Simulation summary

At the TM level, Y₂Hf₂Ni₃ (space group R3̄m) (lattice fixed to that of Y₂Hf₂Ir₃) shows a density of states within about 0.2 eV of the Fermi level of 0.745 states/eV per atom.
According to r2SCAN meta-GGA, L21 MnPd₂In (+3% (001) biaxial strain, out-of-plane dimension fixed) has a density of states within about 0.2 eV of the Fermi level of 0.426 states/eV per atom, a mean Fermi velocity of 8.436 10⁵ m/s, a spin polarisation near the Fermi level of -16.45 %, a largest spin moment on one atom of 4.391 μB, an orbital moment of the most magnetic element of 0.006 μB and an energy relative to the unstrained cell of 23.44 meV/atom. Experimentally, unstrained MnPd2In (Fm-3m) has an ordered moment of 4.3 μB (powder, for Mn, neutron diffraction).